First-principles data

## tetragonal CaSrSb (100) [I4/mmm], 9.7 Å film
HSE12s results
calculated smallest direct gap: 0.308 eV

## hexagonal PbMgSSe (11-20) [P-6m2], 6.0 Å film
LDA results
calculated smallest direct gap: 0.550 eV

## rhombohedral KN3 [R-3m]
PBEsol results
calculated smallest direct gap: 4.568 eV

## K2S3 [Cmc21], (100) surface, 3.6 Å film
HSE06 results
calculated smallest direct gap: 2.765 eV

## orthorhombic In2S3 [Imm2]
HISS results
calculated smallest direct gap: 2.438 eV
measured: In2S3 (β, I41/amd): smallest direct gap = 2.03 eV (300 K, optical)

## orthorhombic CaCsBr3 (100) [Cmcm], 6.4 Å film
HSE12s results
calculated smallest direct gap: 4.194 eV

## hexagonal SrHOI (11-20) [P63mc], 10.5 Å film
HSE06 results
calculated smallest direct gap: 4.697 eV

## tetragonal BiMgCs (100) [P4/nmm], 7.5 Å film
HSE12s results
calculated smallest direct gap: 0.934 eV

## orthorhombic ZnHg3CdTe5 (100) [Imm2], 6.8 Å film
HLE16 results
calculated smallest direct gap: 1.398 eV

## rhombohedral ZnLi4N2 (11-20) [R-3m], 5.4 Å film
r2SCAN results
calculated smallest direct gap: 1.364 eV

## CsLiCdO2 [P-1], (010) surface, 22.5 Å film
HSE06 results
calculated smallest direct gap: 2.641 eV

## orthorhombic ZnCdO2 (100) [Pna21], 5.9 Å film
HISS results
calculated smallest direct gap: 2.879 eV

## trigonal HfSTe [P3m1], 2D sheet, 2 layers
HSE06+D3(BJ) results
calculated smallest direct gap: 1.169 eV

## rhombohedral Sn3S4Se2 [R3]
GW (G0W0 from r²SCAN) results
calculated smallest direct gap: 2.322 eV

## monoclinic SnSe [P21/m], 2D sheet, 1 layer
HSE06 results
remark: doubtful: the cells may differ in a second way, such as a distortion that only some of them made, so their differences needn't come from the stated change
calculated smallest direct gap: 1.380 eV
hole mass (harmonic mean over directions): 0.108 m_e
measured: bulk SnSe (orthorhombic layered, Pnma): smallest direct gap = 1.06 eV (single crystal, 300 K, spectroscopic ellipsometry)

## cubic MnMoAs [F-43m]
HSE06 results
remark: doubtful: the gap is so narrow that the bands may be crossed or inverted
calculated smallest direct gap: 0.734 eV